Computed values

We ran DFT-PBEsol on PtAgCu<sub>2</sub> (space group P4mm) (with the lattice vectors of NiAgCu<sub>2</sub>) (remark: doubtful) and found that its electrical resistivity at 300 K is 2.9 μΩ-cm.
When NbZr<sub>2</sub>C (space group Cmcm) is calculated with DFT-PBEsol (remark: without LO-TO splitting), the highest optical phonon frequency at Γ is 508 1/cm.
We ran vdW-DF3-opt1 on CsCu<sub>2</sub>BiCl<sub>6</sub> (space group R-3) and found that its calculated bandgap energy is 2.03 eV.
When Na<sub>2</sub>Li<sub>2</sub>ZrO<sub>4</sub> (space group C2/m) is calculated with PET-OMat-S (machine-learned potential), the volume is 12.4 A^3/atom.
We ran r2SCAN+rVV10+SOC on B-tantalum pentoxide (space group C2/c) (under 3 GPa) and found that its volume is 11.5 A^3/atom. Experimentally, Ta2O5 (Pmmm) at ambient pressure has a volume of 12.73 Å³/atom (diffraction).
We ran DFT (r2SCAN) on BeCd2S2Se (space group Imm2) and found that its electron effective mass m* is 0.19 mₑ.
When Mg<sub>3</sub>ZrSc<sub>2</sub>Pd<sub>6</sub> (space group Immm) is calculated with hybrid DFT (HSE06), the enthalpy of formation is -0.91 eV/atom.
When SbSeCl (space group P2<sub>1</sub>/m) (with the lattice vectors of AsSeCl) is calculated with DD-r2SCANH, the calculated bandgap energy is 1.38 eV.